formula & space group & system & functional & remark & result & measured \\
\hline
Sr3Hf2SnO9 & P4/mmm & at 7.5 GPa & HSE06@PBE & - & computed smallest direct gap 5.513 eV & - \\
PtNi7Ge7Si & Cm & -0.8% biaxial strain in the (001) plane & PBEsol & - & N(E) within ~0.4 eV of E_F 0.296 states/eV per atom; elastic strain energy 1.075 meV per atom; direction-averaged in-plane stress σ_ip (positive for tension) -1.669 GPa & - \\
3R-TaS2 & R3m & at 2 GPa & LDA & - & cell volume per atom 17.5 Å3/atom & TaS2 (Fmm2) at ambient pressure: volume 35.06 Å³/atom (diffraction) \\
beta-GaSe & P63/mmc & -1% biaxial strain in the (0001) plane & PBE+D3(BJ) & doubtful & static ε_r 10.0 & unstrained GaSe (hexagonal, P63/mmc): static permittivity 10.6 (in the basal plane) \\
YLaCl6 & P-6 & +1% biaxial strain in the (0001) plane & PBEsol & - & CBM effective mass 2.40 m₀ & - \\
RuO2 & P42/mnm & - & PBEsol & - & N(E) within ~0.2 eV of E_F 0.559 states/eV per atom & - \\
Li2CdSnS4 & Pmn21 & - & r2SCAN & - & lowest optical-branch frequency at the BZ center (negative for an imaginary mode) 43.64 cm-1; orientationally averaged electronic relative permittivity ε_r,∞ 4.583; long-wavelength refractive index n_∞ averaged over polarisation directions 2.141 & - \\
Cs5RbF6 & P-3m1 & - & SevenNet-0 (machine-learned potential) & - & cell volume per atom 27.7 Å3/atom & - \\
Ta2NbN3 & P3 & - & RPBE & doubtful: it includes the strain energy of another functional's geometry & formation energy from the elements -0.98 eV per atom & - \\
MgO & Fm-3m & - & GW (G₀W₀@LDA) & - & computed energy gap 7.19 eV & band gap 7.5 eV (rocksalt, direct) \\
Fe3Al3Se4O4 & R3m & - & PBE & - & formation energy from the elements -0.94 eV per atom & - \\
Ge2C3 & R3m & on the lattice of Si2C3 & rev-vdW-DF2 & - & mean distance to the closest neighbouring atom 1.749 angstrom; average Ge-site bond length (first coordination sphere) 1.851 angstrom & - \\